Simulation summary

With HSE, we obtain for monoclinic SrGe5Te6 [C2/m, monoclinic] an atomic volume of 28.8 Å^3/atom.

With GGA-PBEsol, we obtain for rhombohedral MnPd2Al4 [R-3m, rhombohedral] an atomic volume of 14.8 Å^3/atom.

Calculations on tetragonal Cs2PtCl4IBr [I4mm, tetragonal] with GGA-PBEsol yield an atomic volume of 31.7 Å^3/atom.

With r²SCAN, we obtain for orthorhombic ordered Hf0.5Ti0.5MoSi2 [Pmm2, orthorhombic] (pressure: 4.5 GPa) an atomic volume of 15.0 Å^3/atom.

With GGA-PBEsol, we obtain for C15 NbCo2 [Fd-3m] (-1.2% uniaxial strain along [111]) an atomic volume of 12.2 Å^3/atom. In the lab, unstrained NbCo2 (Fd-3m) shows a volume of 12.95 Å³/atom (diffraction).

Calculations on rhombohedral CO2 [R-3c, rhombohedral] (pressure: 1 GPa) with PET-OMAD-S+D3(BJ) (machine-learned potential) yield an atomic volume of 13.1 Å^3/atom. As measured, CO2 (Pa-3) at ambient pressure has a volume of 14.82 Å³/atom (150 K, diffraction).

Calculations on Heusler ZrRh2Sn [Fm-3m] with GGA-PBEsol yield an atomic volume of 16.8 Å^3/atom.

Calculations on tetragonal Cu3NbTe4 [I-42m, tetragonal] with r²SCAN yield an atomic volume of 27.0 Å^3/atom.